crystal & method & result & measured \\
\hline
AlN & DFT-LDA & lattice constant a 3.089 Å; lattice constant c 4.943 Å & a = 3.111 Å (wurtzite) \\
zircon VTbO₄ & SCAN & bulk modulus 148 GPa & bulk modulus 122 GPa (zircon, powder, 300 K, high-pressure synchrotron XRD) \\